Computed values

Calculations on a two-dimensional structure of GeCrTe3 [R-3, no. 148] (layer count 2) with r2SCAN+rVV10 yield a largest single-site spin moment (m_max) of 3.315 Bohr magnetons.
With DFT (PBEsol), we obtain for a (11-20)-oriented film of CaPbTe2 (~9 Å thick ({110} of the parent cubic lattice), outermost Te replaced by S) a ⟨d_NN⟩ of 2.832 Å, a thickness between the outermost atoms of 6.279 Å and a separation between a replacement atom and the closest atom in the rest of the thin film of 2.714 Å.
With DFT (PBE), we obtain for Ag2CuAl2 (010) [Immm, no. 71] (5.9 Å thick film) a DOS near E_F (about ±0.2 eV) of 0.460 states/eV per atom.
Calculations on a substitutional Si impurity at the Al site in ordered Ga0.75Al0.25As0.25P0.5Sb0.25 [Aem2, no. 39] (1 in every 4 substituted) with DFT-LDA yield a calculated largest eigenvalue gap in the neighborhood of the Fermi level of 0.444 eV and a calculated highest occupied to lowest unoccupied eigenvalue gap of 0.000 eV.
With DFT-LDA, we obtain for a substitutional Bi impurity at the Ge site in ordered Ge0.5Si0.5C [P-6m2, no. 187] (1 in every 9 substituted) (remark: doubtful: it includes the strain energy of another functional's geometry) a substitution energy of 3.97 eV.
With PBE+D4, we obtain for BiSb3SeTe5 (010) [Cm, no. 8] (4.3 Å thick film) an ionization potential (IP) of 4.78 eV.
Calculations on LaFeSi (100) [P4/nmm, no. 129] (12.1 Å thick film) with DFT (PBEsol) (remark: doubtful) yield a DOS near E_F (about ±0.2 eV) of 1.186 states/eV per atom.
Calculations on CsRb3Na2O6 [Pmm2, no. 25] with MACE-MPA-0 (machine-learned potential) yield a cell volume per atom of 22.0 Å³ per atom.
With r2SCAN meta-GGA, we obtain for a neutral Pb-on-S antisite in TaPbS2 [P63/mmc] (32-atom cell, from the pure elements) (remark: doubtful: it includes the strain energy of another functional's geometry) an E_f of 4.14 eV.
With DFT (PBE), we obtain for HfZrN2 [I41/amd] (remark: doubtful: it includes the strain energy of another functional's geometry) a formation energy per atom of -1.75 eV per atom.
With DFT (PBE), we obtain for a substitutional Nb impurity at the Ta site in a sheet of TaWS4 (1 in every 6 substituted) a DOS near E_F (about ±0.4 eV) of 0.388 states/eV per atom.
With MACE-MPA-0+D3(BJ) (machine-learned potential), we obtain for InGa4P3As2 [R3m] a compression modulus of 76 GPa.
With DFT (PBEsol), we obtain for ScInYGaN4 [P2/m, no. 10] a lattice parameter a of 5.640 Å, a b-axis lattice constant of 3.205 Å and a length of lattice vector c of 5.661 Å.
With DFT-LDA, we obtain for a (010)-oriented surface of Ta2O5 (tantalum(V) oxide) [Cmmm, no. 65] (19.4 Å thick film) an ionization potential (IP) of 5.91 eV.
Calculations on Mg3Lu (111) [Pm-3m, no. 221] (10.4 Å thick film) with DFT (PBE) (remark: doubtful: it includes the strain energy of another functional's geometry) yield a surface energy σ of 0.83 J m-2.
Calculations on Cd4SSeTe2 [Pmm2] with Stillinger-Weber (force field) yield a compression modulus of 48 GPa.
Calculations on ordered Cd0.75Zn0.25S0.5Se0.5 (010) [Cm, no. 8] (6.2 Å thick film) with DFT-LDA (remark: doubtful: it includes the strain energy of another functional's geometry) yield a surface energy σ of 0.54 J m-2.
With DFT-LDA, we obtain for Sr2TiNbO6 [Fm-3m, no. 225] a DOS near E_F (about ±0.4 eV) of 0.209 states/eV per atom.
Calculations on AgTlSe [Pnma, no. 62] with r2SCAN meta-GGA yield a formation energy per atom of -0.31 eV per atom. Experimentally, AgTlSe (Pnma) has a formation enthalpy of -74.3 kJ/mol (298 K, EMF).
With HSE06@PBE, we obtain for a sheet of Cd2HgCl6 a calculated largest eigenvalue gap in the neighborhood of the Fermi level of 4.146 eV and a calculated highest occupied to lowest unoccupied eigenvalue gap of 4.146 eV.
With PBE+D3(BJ), we obtain for a two-dimensional structure of MoSeTe [P63mc, no. 186] (layer count 2) (remark: doubtful) an ionization potential (IP) of 4.16 eV.
Calculations on AgCu7PbN3 [Cm] (middle pair) with DFT (PBEsol) (remark: doubtful: the cells may differ in a second way, such as a distortion that only some of them made, so their differences needn't come from the stated change) yield an energy of the pair relative to the two isolated defects of -0.925 eV.
Calculations on a (010)-oriented surface of NaNO2 (sodium nitrite) [Imm2, no. 44] (11.0 Å thick film) with DFT (PBE) yield an ionization potential (IP) of 6.30 eV.
Calculations on a substitutional Zn impurity at the Al site in ScGaAlInO6 [R3, no. 146] (1 in every 4 substituted) with r2SCAN+rVV10 yield a total spin magnetic moment of the cell of 1 Bohr magnetons and a largest single-site spin moment (m_max) of 0.130 Bohr magnetons.